When CsO [Immm] (at 2 GPa) is calculated with PET-MAD-S 1.6 (machine-learned potential) (remark: without LO-TO splitting), the highest Γ-point phonon frequency is 849 cm⁻¹. In experiments on CsO (Immm) at ambient pressure, the highest zone-centre phonon is 742.5 cm⁻¹ (powder, Raman). We ran GFN1-xTB (tight binding) on Ga₂Al₄SbAs₅ [P3m1, #156] (remark: without LO-TO splitting) and found that its highest Γ-point phonon frequency is 397 cm⁻¹. We ran SevenNet-l3i5+D3(BJ) (machine-learned potential) on La₂In₂N₃F₃ [Pm, #6] (remark: without LO-TO splitting) and found that its highest Γ-point phonon frequency is 615 cm⁻¹. When HfNbNO₃ [P2₁, #4] is calculated with MACE-MPA-0 (machine-learned potential) (remark: without LO-TO splitting), the highest Γ-point phonon frequency is 709 cm⁻¹. We ran EAM (force field) on hcp Al [P63/mmc] (+1% biaxial strain in the (0001) plane) (remark: without LO-TO splitting) and found that its highest Γ-point phonon frequency is 298 cm⁻¹. We ran MACE-MPA-0 (machine-learned potential) on CsNaSe [F4̄3m, #216] (remark: without LO-TO splitting) and found that its highest Γ-point phonon frequency is 95 cm⁻¹. When scandium orthoaluminate [R3c, #161] is calculated with MACE-MPA-0 (machine-learned potential) (remark: without LO-TO splitting), the highest Γ-point phonon frequency is 694 cm⁻¹. When WC-type chromium monocarbide is calculated with MACE-MPA-0 (machine-learned potential) (remark: without LO-TO splitting), the highest Γ-point phonon frequency is 411 cm⁻¹.